DFT results

GGA-PBE gives Na2ClBr (R-3m) a volume of 25.1 Å³ per atom.

r2SCAN meta-GGA predicts that Ge3N4 (P31c) has a calculated largest Eg near the Fermi energy of 2.706 eV and a calculated HOMO-LUMO gap of 2.706 eV.

In experiments on C (Fd-3m), the volume is 5.67 Å³/atom (323 K, diffraction). DFT-LDA gives C (R-3m, no. 166) a volume of 8.4 Å³ per atom.

GGA-PBEsol predicts that Ge1 Hf1 O8 Si1 Sn1 (P-1, no. 2) has a me* of 0.32 m_e.

r2SCAN meta-GGA gives Ga_Pb (site 1 of 3) in Pb5 S1 Se4 (C2/m, no. 12) (1/15 substitution) an a-axis length of 7.463 angstrom, a length of lattice vector b of 4.312 angstrom, a lattice constant c of 17.77 angstrom, an average distance from the dopant site to its 6 nearest neighbors of 2.905 angstrom and a relative change in volume per atom of -2.040 %.

When bulk GeBi2Te4 (R-3m) is measured, the band gap is 0.18 eV. HSE06 hybrid DFT gives a sheet of GeBi2Te4 (R-3m) (1 layer) a calculated lowest direct bandgap of 1.491 eV.

GGA-PBEsol gives a two-dimensional (2D) nanosheet of Bi2 S1 Sb2 Se1 Te4 (remark: doubtful) an E_vac − E_CBM of 4.16 eV.

In the lab, TiPtSi (Pnma) shows a = 6.336, b = 3.802, c = 7.337 Å (powder XRD, on the paper's own axes). GGA-PBEsol gives TiPtSi (Pnma) an a-axis length of 6.302 angstrom, a length of lattice vector b of 3.779 angstrom and a lattice constant c of 7.326 angstrom.

GGA-PBE predicts that I_S in Cu1 Ga1 S1 Se1 (Cc, no. 9) (+0.75% biaxial strain in the (001) plane ({001} in the parent tetragonal cell), 1/8 doping) has an a-axis length of 7.865 angstrom, a length of lattice vector b of 7.868 angstrom, a lattice constant c of 6.823 angstrom, an average distance from the dopant site to its 4 nearest neighbors of 2.768 angstrom and a relative change in volume per atom of 3.355 %.

GGA-PBEsol predicts that SrCaC2H4O6Cl2 (Cm) has a mixing enthalpy with respect to C2/m CaCH2O3Cl and C2/m SrCH2O3Cl of 1.517 meV per atom.

GGA-PBE gives rutile VO2(100) surface (P42/mnm, no. 136) (6.9 Å thick film) a mean nearest-neighbour (NN) spacing of 1.838 angstrom, a film thickness (nucleus to nucleus) of 6.527 angstrom and a shortest interatomic contact of 1.783 angstrom.

DFT-LDA gives neutral Hf_i in Hf1 Te2 (P-3m1, no. 164) (biaxial ε∥ = +1.2% on (0001), 27 atoms/cell) a DOS within ~0.4 eV of EF of 0.371 states/eV per atom.

PBEsol+D3 gives rock-salt BaS (Fm-3m) a polycrystalline shear modulus in the Voigt-Reuss-Hill approximation of 26.38 GPa, an E_Hill of 66.76 GPa, an elastic stiffness coefficient c11 of 112.0 GPa, an elastic stiffness coefficient c12 of 15.09 GPa, an elastic stiffness coefficient c44 of 17.13 GPa and a Poisson's ratio (Hill) of 0.265.

GGA-PBEsol predicts that Al1 Co1 Ru1(100) surface (I4mm, no. 107) (7.1 Å thick film) has an electron work function of 4.39 eV.

HSE06@PBE gives the (111) surface of Cs2ZrI6 (Fm-3m) (6.7 Å film) a calculated VBM–CBM gap of 3.27 eV.

GGA-PBEsol gives the (0001) surface of CoAlO3 (R-3) (8.6 Å film) an E_vac − E_VBM of 6.76 eV.